tetragonal hafnium(II) hydride, (001) biaxial strain, ε = +1.6% / RPBE / density of states within about 0.2 eV of the Fermi energy: 0.166 states/eV per atom / avg. Fermi velocity v$_F$: 5.088 10⁵ m/s / energy difference ΔE with respect to the unstrained lattice: 2.110 meV/atom / mean biaxial stress (tension positive): 2.863 GPa
rhombohedral InN$_2$Y (R$\bar{3}$m, No. 166) / r2SCAN / conduction-band effective mass: 0.39 mₑ
sphalerite zinc monoselenide / PET-OMAD-S (machine-learned potential) / speed of sound (longitudinal, polycrystalline): 4.308 km s⁻¹ / speed of sound (shear waves, polycrystal): 2.277 km s⁻¹ / θ$_D$ from elastic constants: 269.0 K [expt.: longitudinal speed of sound = 4.58 km/s, transverse speed of sound = 2.46 km/s, Debye temperature = 273 K]
CuAu-ordered AlAs$_2$Ga (P$\bar{4}$m2, No. 115) / PBE+D3 (remark: without LO-TO splitting) / highest-frequency Γ mode without LO–TO splitting: 365 cm⁻¹
monoclinic AlCu$_3$In$_2$O$_6$ (C2/m, No. 12) / PBE (remark: doubtful) / directionally averaged hole effective mass (harmonic mean): 3.431 mₑ
cubic aluminium arsenide, -1% [111] uniaxial strain / PET-OMat-S (machine-learned potential) / isotropic average of the lattice thermal conductivity tensor at 300 K: 73.95 W/(m K) / phonon thermal conductivity κ$_{ph}$ in the plane normal to c at 300 K: 73.98 W/(m K) / κ$_L$,c(300 K): 73.89 W/(m K) / average lattice thermal conductivity of the isotopically pure crystal at 300 K: 73.95 W/(m K) [expt.: unstrained AlAs (sphalerite, F-43m): thermal conductivity = 84 W/(m K) (300 K); unstrained AlAs (zincblende, F-43m): thermal conductivity = 0.91 W/(cm K) (300 K)]
3R-silver indium oxide, (0001) biaxial strain, ε = +3% / vdW-DF-cx / volume per atom: 15.7 Å3/atom [expt.: unstrained AgInO2 (R-3m): volume = 14.63 Å³/atom (diffraction)]
2H-SiC (P63mc), -0.8% biaxial strain in the (11-20) plane / GFN1-xTB (tight binding) / energy difference ΔE with respect to the unstrained lattice: 2.118 meV/atom / mean biaxial stress (tension positive): -3.771 GPa
cubic perovskite caesium calcium fluoride (Pm$\bar{3}$m, No. 221) / PBEsol (remark: without LO-TO splitting) / highest-frequency Γ mode without LO–TO splitting: 362 cm⁻¹
cristobalite-type boron orthophosphate, pressurized to 3 GPa / PW91 / conduction-band effective mass: 0.58 mₑ
cubic MgO (magnesium monoxide) (Fm$\bar{3}$m, No. 225), pressurized to 3 GPa / PBE+D3(BJ) / volume per atom: 9.1 Å3/atom [expt.: MgO (Fm-3m) at ambient pressure: volume = 9.34 Å³/atom (300 K, diffraction)]
rock-salt ScS (Fm-3m), +3% biaxial strain in the (111) plane / r2SCAN / ρλ figure of merit for basal-plane transport: 9.149 10⁻¹⁶ Ω m² / ρλ product along [001]: 9.190 10⁻¹⁶ Ω m² / energy difference ΔE with respect to the unstrained lattice: 15.57 meV/atom / mean biaxial stress (tension positive): 4.560 GPa
rhombohedral CaGeN$_2$ (R$\bar{3}$m, No. 166) / PBEsol / low-frequency dielectric constant: 9.7
cubic GaLi$_2$Rh (F$\bar{4}$3m, No. 216) / SCAN / volume per atom: 13.0 Å3/atom [expt.: volume = 13.72 Å³/atom (diffraction)]
tetragonal RuO$_2$ (ruthenia) (P4$_2$/mnm, No. 136) / MACE-MPA-0 (machine-learned potential) / lowest optical phonon frequency at Γ (imaginary shown as negative): 136.2 cm⁻¹
rock-salt rubidium chloride (Fm$\bar{3}$m, No. 225), pressurized to 2 GPa / PBE / Poisson's ratio ν$_H$ in the Hill approximation: 0.330 / speed of sound (longitudinal, polycrystalline): 3.468 km s⁻¹ / speed of sound (shear waves, polycrystal): 1.746 km s⁻¹ / θ$_D$ from elastic constants: 180.3 K [expt.: RbCl (Fm-3m) at ambient pressure: transverse speed of sound = 1.658 km/s (isotropic speed), Debye temperature = 165 K (calorimetric, limit T to 0 K); RbCl (cubic, Fm-3m) at ambient pressure: Poisson's ratio = 0.29 (polycrystal, 293 K); RbCl (rock salt, Fm-3m) at ambient pressure: longitudinal speed of sound = 3.068 km/s (300 K, Hill average of single-crystal elastic constants, resonance)]
hexagonal AgGa (P$\bar{6}$m2, No. 187) / PBEsol / volume per atom: 16.5 Å3/atom [expt.: AgGa (Pm-3m): volume = 15.94 Å³/atom (diffraction)]
D022-Ga$_3$Ti (I4/mmm, No. 139), (001) biaxial strain, ε = +1% / SevenNet-l3i5 (machine-learned potential) / volume per atom: 16.1 Å3/atom [expt.: unstrained Ga3Ti (I4/mmm): volume = 15.75 Å³/atom (diffraction)]
α-magnesium dihydride, shear strain of +6.75% between the [001] and [100] directions / AM05 / energy difference ΔE with respect to the unstrained lattice: 5.103 meV/atom / shear stress component: 2.340 GPa
B2 ZrRu (Pm-3m) / WC / density of states within about 0.2 eV of the Fermi energy: 0.301 states/eV per atom / avg. Fermi velocity v$_F$: 6.241 10⁵ m/s
rhombohedral Mo$_3$W$_5$ (R32, No. 155) / r2SCAN (remark: without LO-TO splitting) / highest-frequency Γ mode without LO–TO splitting: 269 cm⁻¹
trigonal CaSb$_2$Zn$_2$ (P$\bar{3}$m1, No. 164), biaxially strained by +2% in the (0001) plane, cell otherwise fixed / r2SCAN / mean nearest-neighbour distance: 2.835 Å / shortest Zn–X distance (X in the first shell): 2.729 Å / distance from Zn to its farthest first-shell neighbor: 2.794 Å
inverse perovskite Ba$_3$OPb / PET-OMAD-S (machine-learned potential) (remark: without LO-TO splitting) / highest-frequency Γ mode without LO–TO splitting: 148 cm⁻¹
tetragonal titanium(II) hydride, pressurized to 12 GPa / PET-OMAD-S (machine-learned potential) (remark: without LO-TO splitting) / highest-frequency Γ mode without LO–TO splitting: 1444 cm⁻¹